{"compound": "HfZrN2", "space_group": "I41/amd", "method": "LDA+SOC", "DOS within ~0.2 eV of EF [states/eV per atom]": 0.306}
{"compound": "CdMg2O5Zn2", "space_group": "Imm2", "method": "PBEsol+U", "computed electronic band gap [eV]": 1.32}
{"compound": "ordered NbW0.5Mo0.5", "space_group": "Fm-3m", "method": "DFT-PBEsol", "elastic stiffness coefficient c44 [GPa]": 72.62, "free-carrier plasma energy averaged over all directions [eV]": 8.337, "ρ × λ (directional average) [10⁻¹⁶ Ω m²]": 6.523, "Poisson's ratio from the Hill-averaged bulk and shear moduli": 0.335, "longitudinal sound velocity vl (polycrystalline) [km s⁻¹]": 5.537, "S-wave velocity of the polycrystalline material [km s⁻¹]": 2.758}
{"compound": "Al2In2PSb3", "space_group": "R3m", "system": "(0001) in-plane biaxial strain of -1%", "method": "DFT-r2SCAN", "DOS within ~0.2 eV of EF [states/eV per atom]": 0.032, "strain energy Es [meV atom⁻¹]": 2.044, "average in-plane stress (tensile positive) [GPa]": -1.121}
{"compound": "CuLaO2", "space_group": "Pmma", "method": "MACE-MPA-0 (machine-learned potential)", "lowest Γ-point phonon frequency excluding acoustic modes (imaginary reported as negative) [cm^-1]": -69.10}
{"compound": "Be3CdS2Se2", "space_group": "R3m", "method": "LAK", "hole eff. mass (directional harmonic avg.) [m_e]": 0.566}
{"compound": "F6GaRh", "space_group": "R-3", "method": "r2SCAN+SOC", "computed electronic band gap [eV]": 2.21}
{"compound": "A15 Nb3Rh", "system": "(001) in-plane biaxial strain of -0.75%", "method": "r2SCAN-L", "DOS within ~0.2 eV of EF [states/eV per atom]": 0.745, "strain energy Es [meV atom⁻¹]": 2.851, "average in-plane stress (tensile positive) [GPa]": -3.317}
{"compound": "chalcostibite CuS2Sb", "system": "(001) in-plane biaxial strain of -2.4%", "method": "DFT-HSE06", "volume [Å³/atom]": 20.5, "measured": "unstrained CuS2Sb (Pnma): volume = 20.70 Å³/atom (diffraction)"}
{"compound": "AgInSb", "space_group": "P4/nmm", "method": "OFR2", "DOS within ~0.2 eV of EF [states/eV per atom]": 0.422}
{"compound": "AuPd5Ta4", "space_group": "Cmmm", "method": "DFT-r2SCAN", "computed electronic band gap [eV]": 0.00}
{"compound": "ordered Ga0.75Al0.25As", "space_group": "Amm2", "method": "DFT-r2SCAN", "lattice constant a [Å]": 4.011, "b lattice parameter [Å]": 8.020, "c [Å]": 11.33, "density [g/cm3]": 4.881, "⟨dNN⟩ [Å]": 2.454}